1. orthorhombic Zr3Y in Pmm2: r2SCAN+D3(BJ) mean atomic volume 25 Å^3/atom
2. C15 TaV2 in Fd-3m, -2% uniaxial strain along [110]: r2SCAN+SOC mean atomic volume 15 Å^3/atom; vs lab value: unstrained TaV2 (Fd-3m): volume 15.29 Å³/atom (diffraction)
3. monoclinic InAlSi2O7 in C2: PET-OMAD-S (machine-learned potential) mean atomic volume 11 Å^3/atom
4. ZrRhPdCu in Pmmm: SCAN+rVV10 mean atomic volume 15 Å^3/atom
5. rhombohedral W3C2 in R-3c: r2SCAN+SOC mean atomic volume 12 Å^3/atom
6. monoclinic Ga2Ca3As4 in C2/c: hybrid DFT (HSE06) mean atomic volume 24 Å^3/atom
7. trigonal BiOF in P3m1: HSE06+D3 mean atomic volume 18 Å^3/atom; vs lab value: BiOF (P4/nmm): volume 14.66 Å³/atom (diffraction)
8. triclinic FeInF6 in P-1, -0.5% uniaxial strain along [11-20]: hybrid DFT (HSE06) mean atomic volume 15 Å^3/atom